{"compound": "La2HfO5", "space_group": "Pnma", "method": "hybrid DFT (HSE06)", "calculated direct band gap [eV]": 5.29, "calculated E_gap with SO coupling [eV]": 5.28}
{"compound": "InTb6Si2(100) surface", "space_group": "Immm", "method": "DFT (r2SCAN)", "surface energy per unit area [J/m^2]": 1.21}
{"compound": "Rb2CoAs2O7", "space_group": "P-421m", "method": "r2SCAN+U", "calculated direct band gap [eV]": 3.12, "calculated E_gap with SO coupling [eV]": 3.02}
{"compound": "Zn2BPN4", "space_group": "I-4", "method": "DFT (r2SCAN)", "average volume per atom [Å³ per atom]": 8.9}
{"compound": "OsRh2Pt", "space_group": "I4/mmm", "method": "DFT (r2SCAN)", "G [GPa]": 186, "tensile modulus [GPa]": 467}
{"compound": "copper difluoride(010) surface", "space_group": "Cmc21", "method": "r2SCAN+rVV10", "IE (semilocal DFT) [eV]": 8.34, "depth of the conduction band minimum below the vacuum level in semilocal DFT [eV]": 6.69}
{"compound": "Zn5O10P2", "space_group": "I-42d", "method": "r2SCAN+rVV10", "average volume per atom [Å³ per atom]": 12.5}
{"compound": "CdTi4As6O24", "space_group": "R-3", "method": "DFT (r2SCAN)", "G [GPa]": 43, "tensile modulus [GPa]": 104}
{"compound": "KBa6TiRu4O18", "space_group": "P-3m1", "method": "r2SCAN+rVV10", "calculated band-gap energy [eV]": 0.00}
{"compound": "Sr8Zn15SiP16", "space_group": "P3m1", "system": "(10-12) surface", "method": "DFT (r2SCAN)", "surface energy per unit area [J/m^2]": 0.61}
{"compound": "Cs2NaLuH6", "space_group": "Fm-3m", "method": "DFT (r2SCAN)", "ρ_calc [g/cc]": 4.09, "energy of cohesion [eV per atom]": 2.47}
{"compound": "TaTi4CrO12", "space_group": "Cmmm", "method": "hybrid DFT (HSE06)", "E_f [eV per atom]": -3.02}
{"compound": "Ba2Ge3SiO10", "space_group": "C2/m", "method": "hybrid DFT (HSE06)", "electron Fermi-surface complexity factor calculated with the HSE06 hybrid functional": 1, "effective mass m* of electrons along the axis of smallest mass from the HSE06 hybrid functional [m_0]": 0.31, "HSE06 electron effective mass along the heaviest direction [m_0]": 0.54, "smallest HSE06 direct gap between the first and second conduction bands near the band edge [eV]": 0.50, "assured Nv*K* for electrons (HSE06)": 1, "assured HSE06 electron DOS effective mass [m_0]": 0.37}
{"compound": "Ti7ScNiLu15O40", "space_group": "P1", "method": "DFT (r2SCAN)", "G [GPa]": 54, "tensile modulus [GPa]": 143}
{"compound": "Al2Ag6Ni(001) surface", "space_group": "I4/mmm", "method": "the study of adsorption in HSE06 (starting from r2SCAN's structures)", "hybrid-DFT (HSE06) adsorption energy for *O [eV]": 1.25}
{"compound": "ScZr4N4", "space_group": "I4/m", "system": "interstitial He", "method": "DFT (r2SCAN)", "remark": "in a cell of 18 atoms", "single-atom helium binding energy in the host [eV]": -2.76, "effective volume of one added helium atom [Å^3]": 3.7}
{"compound": "In2MgLi4SiTe4Se4", "space_group": "P-42m", "method": "r2SCAN+rVV10", "B0 [GPa]": 34}
{"compound": "Mo2ZnO7", "space_group": "Pa-3", "method": "DFT (r2SCAN)", "E_f [eV per atom]": -1.98}
{"compound": "MoSn2Sr4O10", "space_group": "P21/c", "method": "DFT (r2SCAN)", "net magnetic moment μ [Bohr magnetons per atom]": 0.00}
{"compound": "indium monobismuthide", "space_group": "P4/nmm", "method": "DFT-LDA", "net magnetic moment μ [Bohr magnetons per atom]": 0.00}
{"compound": "CoThGe2(131) surface", "space_group": "Cmcm", "method": "RPBE", "remark": "on (131), next to Co", "dissociation barrier of adsorbed H2 (RPBE) [eV]": 0.08, "RPBE transition-state energy for H2 dissociation [eV]": -0.02}
{"compound": "ZnDyCsSe3(010) surface", "space_group": "Cmcm", "method": "r2SCAN+rVV10", "remark": "4f levels left out", "VBM depth below vacuum [eV]": 3.10}
{"compound": "Nd24C2O35", "space_group": "P-1", "method": "hybrid DFT (HSE06)", "remark": "4f levels left out", "calculated band-gap energy [eV]": 4.58}
{"compound": "Ir2Mn4KAs2", "space_group": "P4/mmm", "method": "DFT (r2SCAN)", "B0 [GPa]": 56}
{"compound": "VLiK2O4", "space_group": "C2/m", "method": "G₀W₀@r2SCAN", "min. Eg^dir (G0W0, r2SCAN start) [eV]": 7.07, "smallest vertical gap minus band gap by single-shot GW on r2SCAN orbitals [eV]": 0.06}
{"compound": "Zn3MgO4", "space_group": "Pmn21", "method": "an optimally tuned hybrid (PBE-based, with a spin-orbit correction)", "calculated Eg^dir − Eg (optimally tuned hybrid) [eV]": 0.00}
{"compound": "Y3SiC", "space_group": "Cmcm", "method": "DFT (r2SCAN)", "ρ_calc [g/cc]": 4.63, "energy of cohesion [eV per atom]": 5.55, "electronic density of states at the Fermi level N(EF) [per eV per atom]": 0.361}
{"compound": "Sr5MoO8", "space_group": "Pnnm", "method": "DFT (r2SCAN)", "net magnetic moment μ [Bohr magnetons per atom]": 0.00}
{"compound": "MgSr4Te5", "space_group": "R-3m", "method": "a fit to the RPA's screening (on r2SCAN's bands)", "screening parameter [Å⁻¹]": 1.16}
{"compound": "divanadium pentoxide", "space_group": "C2/m", "method": "r2SCAN+D4", "⟨γ⟩_Wulff [J/m^2]": 0.30, "Wulff area ratio A_{hkl}/A_total for the dominant form [%]": 47, "degree of flatness of the equilibrium particle shape": 1.43, "crystal elongation from the Wulff construction": 2, "ECS sphericity": 0.77, "energy of formation of a 5 nm nanocrystal [eV per atom]": -2.419}
{"compound": "MgZnGaS3Cl", "space_group": "P21/c", "method": "hybrid DFT (HSE06)", "net magnetic moment μ [Bohr magnetons per atom]": 0.00}
{"compound": "titanium trisulphide", "space_group": "P21/m", "method": "hybrid DFT (HSE06)", "calculated direct band gap [eV]": 1.10, "measured": "band gap = 1.0 eV"}